Within HSE12s, Sr3CaH8 (I4/mmm) is found to have a calculated direct gap Eg,dir of 1.628 eV, a directionally averaged hole effective mass (harmonic mean) of 0.346 m_e, an arithmetic mean of the Voigt and Reuss shear moduli of 28.27 GPa, a VRH-averaged elastic modulus E of 68.36 GPa, an elastic stiffness coefficient c11 of 80.68 GPa and an elastic stiffness coefficient c12 of 18.62 GPa.
Within DD-r2SCANH, ThSe₂Cl₂ (No. 12) (+3% biaxial strain in the (001) plane) is found to have a calculated direct gap Eg,dir of 2.745 eV.
silver lead bromide (AgPb₂Br₅) (No. 15) (at 0.5 GPa) was studied in HSE06 hybrid DFT, where its calculated direct gap Eg,dir equals 3.058 eV.
MgTeO₄ (No. 82) (on the lattice of MgSeO4) was studied in HISS, where its calculated direct gap Eg,dir equals 6.401 eV.
Within r2SCAN meta-GGA, cesium sodium cadmium selenide (CsNaCdSe₂) (No. 119) is found to have a calculated direct gap Eg,dir of 1.825 eV.
CdCaSrTeO₆ (No. 8) was studied in HSEsol+SOC, where its calculated direct gap Eg,dir equals 3.741 eV and its directionally averaged hole effective mass (harmonic mean) equals 1.094 m_e.
Within RS-DDH, CaWO4 (I41/a) (-1% uniaxial strain along [001]) is found to have a calculated direct gap Eg,dir of 6.697 eV.
rubidium cadmium phosphide (RbCdP) (No. 129) was studied in TM, where its calculated direct gap Eg,dir equals 0.720 eV.
calcium magnesium telluride (Ca₄MgTe₅) (No. 71) was studied in DFT-LDA, where its calculated direct gap Eg,dir equals 1.761 eV.
Within r2SCANh, rubidium potassium lanthanum chloride (RbK₂LaCl₆) (No. 146) is found to have a calculated direct gap Eg,dir of 6.728 eV.
Within HSE06 hybrid DFT, Mg2C (Fm-3m) is found to have a calculated direct gap Eg,dir of 2.308 eV.
Within SCAN+rVV10, Rb2SnZn2Te4 (C2/m) is found to have a calculated direct gap Eg,dir of 0.970 eV.
Within HSE06 hybrid DFT, silver indium chloride (AgInCl₄) (No. 82) (on the lattice of NaInCl4) (remark: doubtful: it relaxed to a cell whose proportions differ from the given one's by over 8%) is found to have a calculated direct gap Eg,dir of 3.954 eV.
Within DFT (PBEsol), gallium silver sulfide (Ga₅AgS₈) (No. 216) (remark: doubtful: the gap is so narrow that the bands may be crossed or inverted) is found to have a calculated direct gap Eg,dir of 0.309 eV.
Within HSE06 hybrid DFT, ordered Mg₀.₅Zn₀.₅S (No. 122) (+2% uniaxial strain along [110]) is found to have a calculated direct gap Eg,dir of 3.806 eV, a strain energy of 1.819 meV per atom and a uniaxial stress (+ tensile, − compressive) of 1.361 GPa.
Ag2BrI (P42cm) was studied in MS-B86bl, where its calculated direct gap Eg,dir equals 2.223 eV.
MgTlBi intermetallic (No. 216) was studied in WC, where its calculated direct gap Eg,dir equals 0.459 eV.
ordered Hg₀.₂₅Zn₀.₇₅S (No. 215) was studied in HSE06 hybrid DFT, where its calculated direct gap Eg,dir equals 2.408 eV.
Within DFT (PBEsol), GaAl2N3 (Immm) (-2.4% uniaxial strain along [010], other dimensions held) is found to have a calculated direct gap Eg,dir of 2.859 eV. As measured, GaAl2N3 (alloy, P63mc) has a band gap of 4.87 eV (film, optical transmittance and reflectance).
strontium lanthanum titanium oxide (SrLa₂TiO₆) (No. 12) was studied in PBEsol+U, where its calculated direct gap Eg,dir equals 3.489 eV.
francium silver copper selenide (FrAgCu₂Se₂) (No. 12) was studied in HSE06 hybrid DFT, where its calculated direct gap Eg,dir equals 2.704 eV.
pyrochlore lutetium dititanate (No. 227) (at 4.5 GPa) was studied in r2SCAN+D3(BJ)+SOC, where its calculated direct gap Eg,dir equals 3.109 eV.
Within HSE06 hybrid DFT, ordered FrCl₀.₂₅Br₀.₇₅ (No. 221) is found to have a calculated direct gap Eg,dir of 5.038 eV, an arithmetic mean of the Voigt and Reuss shear moduli of 5.16 GPa, a VRH-averaged elastic modulus E of 13.39 GPa, an elastic stiffness coefficient c11 of 24.92 GPa, an elastic stiffness coefficient c12 of 4.03 GPa and an elastic stiffness coefficient c44 of 3.09 GPa.
gallium aluminum arsenide (GaAl₆As₇) (No. 160) was studied in GW (G0W0@PBE), where its calculated direct gap Eg,dir equals 2.236 eV.